DFT results

PBE predicts that K4CdP2 in R-3m (remark: doubtful) has a low-frequency dielectric constant of 9.
PBEsol gives w-boron nitride a low-frequency dielectric constant of 7. In the lab, BN (phase not stated) shows a static permittivity of 7.1 (298 K, from infrared measurement).
PBE gives MgSe in P63mc a low-frequency dielectric constant of 7.
PBE predicts that Cd2SeS in Pmn2_1 ((001) plane strained biaxially by +0.5%) (remark: doubtful) has a low-frequency dielectric constant of 12.
PBE gives ScGaN2 in P3m1 (at the lattice parameters of GaAlN2) a low-frequency dielectric constant of 11.
r2SCAN predicts that Ga2Al2PAs3 in P-4m2 (-0.5% biaxial strain in the (001) plane) has a low-frequency dielectric constant of 11.
PBE predicts that wurtzite magnesium monoxide in P6_3mc ((10-10) plane strained biaxially by -2%) has a low-frequency dielectric constant of 6. Measurements on unstrained MgO (Fm-3m) find a static permittivity of 10 (298 K).
PBE+D3(BJ) gives MoW3S8 in P-6m2 a low-frequency dielectric constant of 12.
PBEsol predicts that SnZrBa2O6 in P4/mmm has a low-frequency dielectric constant of 34.
PBE gives Na2MoO4 (disodium molybdate) in Fd-3m ((111) plane strained biaxially by +1.5%) a low-frequency dielectric constant of 7. As measured, unstrained Na2MoO4 (Fd-3m) has a static permittivity of 4.1 (ceramic, microwave, 13.394 GHz).
PBEsol predicts that zinc-blende aluminium nitride ((111) plane strained biaxially by +1.5%) has a low-frequency dielectric constant of 9. Experimentally, AlN (F-43m) has a static permittivity of 8.07 (film, from the ellipsometric dielectric function).
PBE gives ferroelectric lithium metatantalate in R3c ((0001) plane strained biaxially by -1.2%) a low-frequency dielectric constant of 40. In experiments on unstrained LiTaO3 (trigonal, R3c), the static permittivity is 43 (single crystal).
PBE predicts that Ruddlesden-Popper ZrBa2O4 (remark: doubtful) has a low-frequency dielectric constant of 40.
PBE predicts that antifluorite sodium monoxide has a low-frequency dielectric constant of 8. In experiments on Na2O (Fm-3m), the static permittivity is 15 (at 450 MHz).
r2SCAN gives α-gallium mononitride ((0001) plane strained biaxially by -2%) a low-frequency dielectric constant of 9. Experiment gives unstrained GaN (hexagonal, P63mc) a static permittivity of 9 (298 K).
PBEsol gives Al2GaN3 in Immm ([100] axis strained uniaxially by -0.8%) a low-frequency dielectric constant of 25.
PBEsol gives Al3AsP2 in P3m1 a low-frequency dielectric constant of 11.
PBE gives rutile germanium(IV) oxide in P4_2/mnm ((100) plane strained biaxially by +2%) (remark: doubtful) a low-frequency dielectric constant of 16. Experiment gives unstrained GeO2 (P42/mnm) a static permittivity of 14.5 (single crystal, in the basal plane, infrared reflectance).
PBEsol predicts that ZnMg2O3 in P-3m1 ([0001] axis strained uniaxially by -1%) has a low-frequency dielectric constant of 14.
PBEsol gives Mg2ScSe3F in P-6m2 ((0001) plane strained biaxially by -3%) (remark: doubtful) a low-frequency dielectric constant of 19.
PBEsol predicts that MgZn3S4 in P3m1 has a low-frequency dielectric constant of 8.
PBEsol predicts that KAsO2 (potassium metaarsenite) in Pbcm ((100) plane strained biaxially by -2%) has a low-frequency dielectric constant of 7.
PBEsol predicts that FeMgBaH6 in F-43m has a low-frequency dielectric constant of 79.
PBEsol predicts that Al2O3 in R-3 has a low-frequency dielectric constant of 9. When Al2O3 (R-3c) is measured, the static permittivity is 9 (ceramic, 95% density).
LDA predicts that K2S in Fm-3m has a low-frequency dielectric constant of 6.
PBE gives Mg2PBr in P3m1 a low-frequency dielectric constant of 13.
PBEsol predicts that HgCsAs3O6 in R3 has a low-frequency dielectric constant of 13.
PBEsol gives ZnMg3O4 in Pm-3m (15 GPa) a low-frequency dielectric constant of 10.
PBEsol gives Ti2AlCuO6 in R3 ((0001) plane strained biaxially by -1.2%) (remark: doubtful) a low-frequency dielectric constant of 27.
r2SCAN gives GeSiO4 in P21/c a low-frequency dielectric constant of 17.
PBE predicts that InScN2 in P4/nmm (remark: doubtful) has a low-frequency dielectric constant of 54.
PBEsol gives LuScO3 in P3m1 a low-frequency dielectric constant of 21.